Computed values

1. double perovskite Ba2MgWO6 (Fm-3m), -4.5% uniaxial strain along [001]: MACE-MPA-0 (machine-learned potential) (remark: without LO-TO splitting) highest phonon wavenumber at q = 0 (without LO–TO splitting) 807 cm⁻¹; vs lab value: unstrained Ba2MgWO6 (Fm-3m): highest zone-centre phonon = 812 cm⁻¹ (powder, Raman)
2. fluorite-type Al2Cu, pressurized to 20 GPa: EAM (force field) (remark: without LO-TO splitting) highest phonon wavenumber at q = 0 (without LO–TO splitting) 309 cm⁻¹
3. hexagonal diamond Si (P63/mmc), +0.8% uniaxial strain along [0001]: PBEsol (remark: without LO-TO splitting) highest phonon wavenumber at q = 0 (without LO–TO splitting) 503 cm⁻¹; vs lab value: unstrained Si (4-layer polytype, P63/mmc): highest zone-centre phonon = 516 cm⁻¹ (powder, Raman at room temperature)
4. low quartz (SiO2), +2% equibiaxial strain in (0001): PBE (remark: without LO-TO splitting) highest phonon wavenumber at q = 0 (without LO–TO splitting) 1142 cm⁻¹; vs lab value: unstrained SiO2 (P3221): highest zone-centre phonon = 1157 cm⁻¹ (1.5 K, infrared reflectivity fit)
5. ε-FeSi-type NiSi: PBE (remark: without LO-TO splitting) highest phonon wavenumber at q = 0 (without LO–TO splitting) 367 cm⁻¹; vs lab value: NiSi (Pnma): highest zone-centre phonon = 398 cm⁻¹ (film, Raman scattering at room temperature)
6. Lu6GaAlC2 (P4/mmm, tetragonal): PET-OMat-S (machine-learned potential) (remark: without LO-TO splitting) highest phonon wavenumber at q = 0 (without LO–TO splitting) 539 cm⁻¹
7. L12 LuAl3 (Pm-3m, cubic), +2% equibiaxial strain in (001): PBEsol (remark: without LO-TO splitting) highest phonon wavenumber at q = 0 (without LO–TO splitting) 280 cm⁻¹
8. K3Ta2NbS9 (P4/mmm, tetragonal): PBEsol (remark: without LO-TO splitting) highest phonon wavenumber at q = 0 (without LO–TO splitting) 411 cm⁻¹
9. rock-salt TiC (Fm-3m, cubic), pressurized to 8 GPa: PET-OMat-S (machine-learned potential) (remark: without LO-TO splitting) highest phonon wavenumber at q = 0 (without LO–TO splitting) 500 cm⁻¹
10. MgCd2PbO4 (Amm2, orthorhombic): MACE-MPA-0 (machine-learned potential) (remark: without LO-TO splitting) highest phonon wavenumber at q = 0 (without LO–TO splitting) 471 cm⁻¹
11. HfSnSiGeO8 (I-4m2, tetragonal): MACE-MPA-0 (machine-learned potential) (remark: without LO-TO splitting) highest phonon wavenumber at q = 0 (without LO–TO splitting) 939 cm⁻¹
12. ScLuO3 (P3m1, trigonal): PBEsol (remark: without LO-TO splitting) highest phonon wavenumber at q = 0 (without LO–TO splitting) 550 cm⁻¹